Compound; Space group; Case; observed; Theory; Result
D022 TaAl₃; -; W atom occupying a Ta lattice site, substituted fraction x = 1/9; -; r2SCAN+SOC; density of states N(E) averaged over approximately E_F ± 0.4 eV 0.178 states/eV per atom
Sr₃CoIrO₆; R3̄c; -; ordered moment = 3.6 μB (for Co, 4 K, neutron powder diffraction); r2SCAN+rVV10; "density of states N(E) averaged over approximately E_F ± 0.4 eV 0.382 states/eV per atom; spin polarization near E_F -84.78 %; largest single-site spin moment (m_max) 2.712 μB"
Mg₅Ag₂Zn; Pbam; Cu atom occupying a Zn lattice site, substituted fraction x = 1/4; -; r2SCAN; density of states N(E) averaged over approximately E_F ± 0.4 eV 0.278 states/eV per atom
SnSTe; I4₁md; -; -; LAK; density of states N(E) averaged over approximately E_F ± 0.4 eV 0.279 states/eV per atom